DFT results

compound  space group  case  observed  functional  remark  result
Li3Cd  Fm-3m, cubic  -  -  LDA  -  C44 26.79 GPa; isotropic Poisson ratio (VRH) 0.322
rock-salt vanadium monocarbide  -  +1.6% (001) biaxial strain  -  GFN1-xTB (tight binding)  -  lowest Γ-point phonon frequency excluding acoustic modes (imaginary reported as negative) 387.5 cm-1
YSc2N3  C2/c, monoclinic  -  -  LDA  doubtful: it includes the strain energy of another functional's geometry  formation energy per atom -2.4 eV/atom
CoNbSe4  P-6m2, hexagonal  biaxially strained by -1.5% in the (0001) plane, cell otherwise fixed  -  vdW-DF-C09  -  theoretical electronic band gap 0.0 eV
ordered Mg0.4Zn0.6O  Cm, monoclinic  -1.5% (001) biaxial strain  -  r2SCAN  -  longest Mg bond length in the first coordination shell 1.961 Å; out-of-plane strain normal to (001) 1.953 %
SnSrHf2O6  P4/mmm, tetragonal  -  -  r2SCAN  -  average volume per atom 14 Å³/atom
Zn2SeTe  P3m1  at 4 GPa  -  MACE-MPA-0 (machine-learned potential)  -  lowest Γ-point phonon frequency excluding acoustic modes (imaginary reported as negative) 41.68 cm-1
Y2GeSnO7  Cm, monoclinic  -2.25% (010) biaxial strain  -  PET-OMat-S (machine-learned potential)  -  average volume per atom 15 Å³/atom
MgHfTa2O8  P2, monoclinic  -  -  PBEsol  -  bulk modulus K 172 GPa
AgO (silver monoxide)  P42/mmc, tetragonal  -  AgO (C2/c): volume 13.33 Å³/atom (diffraction)  r2SCAN  -  average volume per atom 15 Å³/atom
Ba2TiSnO6  P4mm, tetragonal  -  -  PET-MAD-S 1.6+D3(BJ) (machine-learned potential)  -  average volume per atom 13 Å³/atom
SrAl2TiO6  I-42m, tetragonal  -  -  SevenNet-l3i5 (machine-learned potential)  -  average volume per atom 10 Å³/atom
Mg3Zn2O5  R-3m  -  -  PBE  -  electron effective mass m* 0.29 mₑ
LaAg2  P6/mmm, hexagonal  -  -  r2SCAN  without LO-TO splitting  highest Γ-point phonon frequency 153 cm-1
ZnSiN2 (zinc silicon nitride)  P3m1, trigonal  uniaxial strain ∥ [1-100]: +1.6%, transverse dimensions constant  -  r2SCAN  -  theoretical electronic band gap 1.0 eV
monoclinic hafnium dioxide  -  +2.4% (001) biaxial strain  -  PBE  -  electron effective mass m* 1.43 mₑ
C15 TiCo2  Fd-3m  -  -  EAM (force field)  without LO-TO splitting  highest Γ-point phonon frequency 414 cm-1
cubic diamond (carbon)  -  -  smallest direct gap 7.3 eV (diamond, Γ25'v to Γ15c)  PBE+D4  -  theoretical lowest direct bandgap 5.701 eV
SnGa  P63mc  -  -  r2SCAN+SOC  -  average volume per atom 28 Å³/atom
TiV2NbO8  Immm, orthorhombic  [100]–[001] shear strain: +1.5%  -  PBEsol  -  mean distance to the closest neighbouring atom 1.944 Å; distance from titanium to the closest atom in its first coordination shell 1.951 Å; longest Ti bond length in the first coordination shell 1.968 Å
Sn2Cd3Se4Te  I4mm, tetragonal  -  -  PET-MAD-S 1.6 (machine-learned potential)  without LO-TO splitting  highest Γ-point phonon frequency 166 cm-1
ZrSSe  -  2D form  -  PBE  -  hole effective mass m_h* harmonically averaged over directions 0.191 mₑ; average in-plane Young's modulus of the sheet 67.19 N/m
LaPd2Ge2  I4/mmm, tetragonal  -  -  r2SCAN  -  D(E) averaged from about 0.2 eV below to about 0.2 eV above E_F 0.517 states/eV per atom
TiNbRu2  P4/mmm, tetragonal  -  -  PBEsol  -  ab-plane ρ × λ 9.106 10⁻¹⁶ Ω m²; c-axis resistivity–mean free path product 11.93 10⁻¹⁶ Ω m²
ordered Sc0.25In0.25Ga0.25Al0.25N  P1, triclinic  ordered P1 structure with 67% unlike-atom pairs  -  PBE  -  crystal density 4.948 g cm⁻³; mean distance to the closest neighbouring atom 1.977 Å; lattice parameter a 6.303 Å; lattice parameter b 6.784 Å; unit-cell edge length c 8.561 Å
Cs2AgBiIBr5  I4mm, tetragonal  external pressure of 4 GPa  -  PBEsol  -  lattice parameter a 7.637 Å; unit-cell edge length c 11.10 Å; crystal density 5.689 g cm⁻³; mean distance to the closest neighbouring atom 2.896 Å; distance from bromine to the closest atom in its first coordination shell 2.607 Å; longest Br bond length in the first coordination shell 2.782 Å
B31 nickel monosilicide  -  -  formation enthalpy -0.446 eV/atom (298 K)  SevenNet-l3i5 (machine-learned potential)  -  formation energy per atom -0.5 eV/atom
HfRuN2  P-6m2, hexagonal  -  -  PBE  -  formation energy per atom -0.1 eV/atom
MnBi2Te4  -  2D form, strained +3% along both in-plane axes  -  RPBE  -  magnetic moment 0.7 μB/atom
NiAs-type nickel monotelluride  P63/mmc, hexagonal  biaxially strained by +1% in the (0001) plane, cell otherwise fixed  -  MACE-MPA-0 (machine-learned potential)  -  lowest Γ-point phonon frequency excluding acoustic modes (imaginary reported as negative) 77.92 cm-1
PtCdSeTe  P4/mmm, tetragonal  -  -  PET-OMAD-S (machine-learned potential)  without LO-TO splitting  highest Γ-point phonon frequency 186 cm-1
GeCu2O4  I-42m  -  -  PBEsol  doubtful: it includes the strain energy of another functional's geometry  formation energy per atom -0.9 eV/atom